Calculated properties

Mn₆Rb₅F₁₇ (Immm) by r2SCAN+U => atomic volume 16 Å3/atom
Pd₂Co₂W (C2/m) by r2SCAN => atomic volume 14 Å3/atom
Au₂Pd₃Ac (P6/mmm), non-spin-polarized by r2SCAN+rVV10 => crystallographic density D_x 13.17 g/cm³, cohesive energy 4.81 eV/atom, DOS at E_F 0.366 per eV per atom
γ-P3N5 (Imm2) by r2SCAN => atomic volume 10 Å3/atom; vs lab value: volume 9.25 Å³/atom (diffraction)
CdNi₂Ti (Fm3̄m) by r2SCAN => shear modulus G 49 GPa, Young's modulus 133 GPa
delafossite AgLuO₂ by HSE06 => ΔH_f -2.3 eV/atom
Ir₃CeB₂ (P6/mmm) by r2SCAN => shear modulus G 125 GPa, Young's modulus 323 GPa
CrCaO₃ (Pnma) by r2SCAN+U => largest site-resolved magnetic moment 1.63 μ_B, magnetic polarization J 0.00 T, energy change from FM to the most stable non-FM ordering -16 meV per magnetic atom; vs lab value: ordered moment 1.2 μB (perovskite, for Cr, quoted experimental value)